Computed values

Al₂InAs₂Sb [I-4m2] / SevenNet-l3i5 (machine-learned potential) / energy of mixing from In3As2Sb and Al3As2Sb in the I-4m2 structure: 16.53 meV/atom
Mo₃Al₃SiGe₂ [C2] / PBEsol / theoretical band gap: 0.00 eV
Zr₂SnSiO₈(100) slab [I-4m2], 10.2 Å thick film / HSE06@PBE / theoretical smallest direct gap: 4.457 eV
CaCd₂P₂ [P-3m1] / LDA / theoretical widest gap near the Fermi level: 0.839 eV / theoretical gap between filled and empty levels: 0.839 eV [lab value: band gap = 1.58 eV (powder, photoluminescence)]
lonsdaleite (carbon), substitutional N impurity (NC), site fraction 1/72 / SCC-DFTB (tight binding) / theoretical widest gap near the Fermi level: 4.659 eV / theoretical gap between filled and empty levels: 0.000 eV [lab value: undoped C (diamond, Fd-3m): band gap = 5.4 eV (0 K)]
BeZnO₂(110) slab [I-42d], 9.0 Å thick film / PBEsol / mean distance to the nearest neighbour: 1.686 Å / distance between the film's outermost nuclei: 7.857 Å / shortest distance between two atoms: 1.532 Å
ZrTi₂C₃(10-10) slab [P-3m1], 5.5 Å thick film / PBE / mean distance to the nearest neighbour: 2.019 Å / distance between the film's outermost nuclei: 4.206 Å / shortest distance between two atoms: 1.985 Å
wurtzite cadmium sulphide(11-20) slab [P6₃mc], 6.2 Å thick film / PBEsol / mean distance to the nearest neighbour: 2.470 Å / distance between the film's outermost nuclei: 4.388 Å / shortest distance between two atoms: 2.440 Å
PtSeTe [P3m1], (11-20) surface, 7.8 Å film / r2SCAN / work function: 5.06 eV
titanium dioxide(001) slab [Pnma], 13.6 Å thick film / PET-MAD-S 1.6 (machine-learned potential) / surface energy: 0.84 J/m² [lab value: TiO2 (rutile, P42/mnm): mean surface energy = 2.2 J/m² (surface enthalpy)]
γ-titanium aluminide [P4/mmm] / PBEsol / density of states within about 0.2 eV of the Fermi level: 0.924 states/eV per atom / mean Fermi velocity: 3.628 10⁵ m/s
MoTe4Br [P-1], Bi substituting for Te (site 3 of 4), 1 in 16 / PBE+D3(BJ) / largest spin moment on one atom: 0.297 μB